According to hybrid DFT (HSE06), BaSrMg (Imma) (on the lattice of BaCaMg) has a calculated band gap of 0.00 eV. According to DFT (PBEsol), Rb2GaF5 (P4/mmm, No. 123) has a volume of 18.7 Å³ per atom. At the BEEF-vdW level, BaYSe2F (P4/mmm, No. 123) shows an elastic constant C13 of 14.86 GPa, an elastic constant C33 of 135.2 GPa, an elastic constant C44 of 18.61 GPa, a Poisson's ratio (Hill average) of 0.259, a longitudinal speed of sound in a polycrystal of 4.404 km/s and a transverse speed of sound in a polycrystal of 2.512 km/s. At the hybrid DFT (HSE06) level, Zn2HgAsI3 (Pm, No. 6) shows a calculated band gap of 1.59 eV. At the MACE-MPA-0 (machine-learned potential) level, NiAuTe (F-43m) (remark: without LO-TO splitting) shows a highest zone-center phonon of 150 cm⁻¹. According to DFT (r2SCAN), Ta3W2Ru (P4/mmm, No. 123) has a lattice constant a of 3.200 Å, a lattice constant c of 9.651 Å, a density of 17.00 g/cm³ and a mean distance to the nearest neighbour of 2.772 Å. According to BEEF-vdW, Hf7ZrAl4 (Cm, No. 8) has a density of states within about 0.4 eV of the Fermi level of 0.712 states/eV per atom and an energy of mixing from Zr2Al and Hf2Al in the P-62m structure of 2.711 meV/atom. At the r2SCAN+SOC level, HfCu2 (P6/mmm, No. 191) (ε_biax = +2.25% in the (0001) plane, all other strains zero) (remark: doubtful) shows an energy relative to the unstrained cell of 16.16 meV/atom. At the DFT (PBEsol) level, chalcopyrite CdSnSb2 (biaxially strained by +2.4% in the (100) plane) shows an energy relative to the unstrained cell of 5.939 meV/atom and a mean in-plane stress, positive in tension of 1.155 GPa. At the DFT (PBEsol) level, W2MoPt (P4/mmm, No. 123) shows a resistivity times mean free path, ρλ (in the basal plane) of 5.675 10⁻¹⁶ Ω m², a resistivity times mean free path, ρλ (along c) of 6.250 10⁻¹⁶ Ω m², a Poisson's ratio (Hill average) of 0.312, a longitudinal speed of sound in a polycrystal of 5.224 km/s, a transverse speed of sound in a polycrystal of 2.732 km/s and an elastic Debye temperature of 366.6 K. According to HISS, TlSbF4 (C2, No. 5) (biaxially strained by +1% in the (001) plane) has a volume of 21.5 Å³ per atom. Experiment gives unstrained TlSbF4 (P21/c) a volume of 18.04 Å³/atom (diffraction). According to DFT (PBEsol), Cs3LaLu2S6 (Cm, No. 8) has a shear modulus (Hill average) of 23.41 GPa, a Young's modulus (Hill average) of 59.56 GPa, a Poisson's ratio (Hill average) of 0.272, a longitudinal speed of sound in a polycrystal of 3.766 km/s and a transverse speed of sound in a polycrystal of 2.107 km/s.